BaNbMn4O8 (P4/m) | DFT (r2SCAN) | largest spin moment on one atom: 3.840 μB
Bi2FeAlO6 (R3), +2% biaxial strain in the (0001) plane, other dimensions held | DFT-PBEsol (remark: not the ground state) | largest spin moment on one atom: 3.916 μB | mean in-plane stress, positive in tension: 6.981 GPa
CrNaSe₂ (C2/m) | DFT-PBEsol (remark: not the ground state) | largest spin moment on one atom: 2.744 μB; vs experimental value: CrNaSe2 (R-3m): ordered moment = 2.3 μB (for Cr, neutron diffraction)
HfFe₂SrO₆ (R3), biaxial ε_∥ = +3%, (0001) plane | DFT (r2SCAN) | largest spin moment on one atom: 3.987 μB | mean in-plane stress, positive in tension: 9.742 GPa
RbHgCrF6 (Imma) | PBE+U | largest spin moment on one atom: 2.900 μB
CrK₂RbO₃ (C2/m) | DFT (r2SCAN) | largest spin moment on one atom: 2.660 μB
Cu₃V₃O₈ (R3̄m) | DFT (r2SCAN) | largest spin moment on one atom: 1.290 μB
VTiO₄ (C2/c) | hybrid DFT (HSE06) | largest spin moment on one atom: 0.843 μB
NiF₂ (P4₂/mnm), using the MnF₂ cell parameters | DFT-PBEsol | largest spin moment on one atom: 1.640 μB; vs experimental value: unstrained NiF2 (tetragonal, P42/mnm): ordered moment = 2 μB (for Ni, 23 K)
MnBiTe3 (C2/m), +1.5% shear strain between [001] and [010] | DFT (LDA) | largest spin moment on one atom: 3.415 μB
AuGd₃B₄ (Immm) | PBE+U | largest spin moment on one atom: 6.960 μB
MnZnO₃ (I4/mcm) | hybrid DFT (HSE06) | largest spin moment on one atom: 2.806 μB
CoMnOS (Cm) | TPSS | largest spin moment on one atom: 3.757 μB
TiScLa₂O₆ (P4/mmm), pressurized to 8 GPa | RPBE (remark: doubtful) | largest spin moment on one atom: 0.265 μB
Gd2SSe2 (P-6m2) | DFT-PBE | largest spin moment on one atom: 6.771 μB
scheelite-type SmAsO₄, ε_[100] = -1.2%, uniaxial | DFT-PBEsol | largest spin moment on one atom: 4.960 μB | energy relative to the unstrained cell: 0.268 meV/atom | uniaxial stress, positive in tension: -1.282 GPa
Bi₂MnTe₄ (R3̄m), biaxial ε_∥ = +3%, (0001) plane | DFT (LDA) | largest spin moment on one atom: 4.655 μB; vs experimental value: unstrained Bi2MnTe4 (R-3m): ordered moment = 4.04 μB (for Mn, 10 K, neutron powder diffraction)
Fe₂SrP₄O₁₄ (P1̄), +3% biaxial (001) strain at constant perpendicular cell length | rSCAN (remark: not the ground state) | largest spin moment on one atom: 4.209 μB
Mn₂Pb₃O₇ (I4/mmm) | PBE+U | largest spin moment on one atom: 3.440 μB
Gd₂O₂S (P3̄m1), using the Lu₂O₂S cell parameters | DFT-PBE | largest spin moment on one atom: 6.762 μB; vs experimental value: unstrained Gd2O2S (P-3m1): ordered moment = 6.78 μB (powder, for Gd, 1.8 K, magnetisation plateau above 12 T)
Mn₂Na₇KO₆ (C2/m) | PBE+U | largest spin moment on one atom: 4.440 μB
NiCO₃ (R3̄c) | DFT-PBEsol | largest spin moment on one atom: 1.509 μB; vs experimental value: ordered moment = 1.9 μB (for Ni, at 4.5 K, by neutron diffraction, on a powder)
V₂NiPtO₆ (Pbam) | DFT (r2SCAN) | largest spin moment on one atom: 1.630 μB
Cr₄K₂O₉ (P4₂/m) | DFT (r2SCAN) | largest spin moment on one atom: 2.020 μB
Rb5Fe3O6 (I-42d) | DFT (r2SCAN) | largest spin moment on one atom: 3.840 μB
PFeNi₂O₆ (R3) | DFT (r2SCAN) | largest spin moment on one atom: 1.631 μB
RuTiBa₂O₆ (Fm3̄m) | DFT-PBE (remark: doubtful) | largest spin moment on one atom: 1.070 μB
KCoO2 (I-4), -1.5% biaxial strain in the (001) plane | DFT-PBE | largest spin moment on one atom: 2.178 μB | energy relative to the unstrained cell: 1.446 meV/atom | mean in-plane stress, positive in tension: -0.958 GPa
MnTlNa₄O₄ (Pmn2₁) | DFT (r2SCAN) | largest spin moment on one atom: 3.600 μB
FeLi₂O₃ (Cmc2₁), +2% biaxial (100) strain at constant perpendicular cell length | LDA+U | largest spin moment on one atom: 3.349 μB
LaGd3O6 (P3m1) | DFT-PBE | largest spin moment on one atom: 6.790 μB
Sn₄GaV₆ (R3̄m) | DFT-PBE | largest spin moment on one atom: 0.000 μB